First-principles data

Task: estimate the DFT (r2SCAN) result for Ti2Rh2Co3Ni (Fmmm) (+1.2% uniaxial strain along [001]).
Answer: longest Co–X distance (X = first-shell neighbor) 2.607 Å and average Poisson strain -0.380 %

Task: estimate the DFT (r2SCAN) result for Ga3AlPAs3 (P3m1) (+2% biaxial strain in the (0001) plane, other dimensions held) (remark: without LO-TO splitting).
Answer: highest-frequency Γ mode without LO–TO splitting 371 cm^-1

Task: estimate the DFT (LDA) result for AuIn₂ (Fm3̄m, cubic).
Answer: density of states within about 0.2 eV of the Fermi energy 0.341 states/eV per atom and average Fermi velocity 11.68 10⁵ m/s

Q: What does DFT (LDA) give for Mg₆Se₄TeS (Cm, monoclinic)?
A: The computed band gap is 1.58 eV.

Q: What does PBEsol+SOC give for half-Heusler MgPtSb (remark: without LO-TO splitting)?
A: The highest-frequency Γ mode without LO–TO splitting is 243 cm^-1.

Q: What does r2SCAN+SOC give for Nb₆IrAl (Pm3̄, cubic)?
A: The average volume per atom is 17.2 A^3/atom.

Task: estimate the DFT (r2SCAN) result for gold(III) phosphate (C2/c, monoclinic).
Answer: GH 18.61 GPa, Hill-averaged Young's modulus 46.99 GPa, ν (Hill average) 0.263, aggregate compressional wave velocity VP 3.175 km/s and polycrystalline transverse sound velocity 1.801 km/s

Q: What does DFT (LDA) give for Cs2NaAlF6 (Fm-3m)?
A: The average volume per atom is 14.8 A^3/atom.
Measurements on Cs2NaAlF6 (R-3m) find a volume of 16.46 Å³/atom (diffraction).

Task: estimate the DFT (r2SCAN) result for MgZrIrGa (F4̄3m, cubic).
Answer: single-crystal elastic constant C44 99.32 GPa and ν (Hill average) 0.338

Task: estimate the PET-OMat-S (machine-learned potential) result for BaLa (P6̄m2, hexagonal).
Answer: average volume per atom 47.2 A^3/atom

Q: What does r2SCAN50 give for Ca3N2 (P63/mmc)?
A: The computed smallest valence-to-conduction band gap at the same k-point is 4.830 eV.
When Ca3N2 (α, anti-bixbyite, Ia-3) is measured, the band gap is 1.55 eV.

Q: What does DFT (LDA) give for PbCd₅Se₆ (C2/m, monoclinic) (same cell size and shape as PbSn₅Se₆) (remark: doubtful: a control may not isolate what it is meant to, or may not be quite as described)?
A: The computed band gap is 0.19 eV.

Q: What does DFT (r2SCAN) give for Rb2PdF5 (P4/mmm) (at 7.5 GPa)?
A: The lowest optical phonon frequency at Γ (imaginary shown as negative) is 77.07 cm^-1.

Q: What does hybrid DFT (HSE06) give for YCuOS (R3̄m, rhombohedral)?
A: The lowest optical phonon frequency at Γ (imaginary shown as negative) is 88.08 cm^-1.

Task: estimate the hybrid DFT (HSE06) result for NbTi2 (Fd-3m) (on the lattice of NbV2).
Answer: density of states within about 0.2 eV of the Fermi energy 1.648 states/eV per atom

Q: What does DFT (PBEsol) give for Ca3In2As4 (C2/m)?
A: The compression modulus is 35 GPa.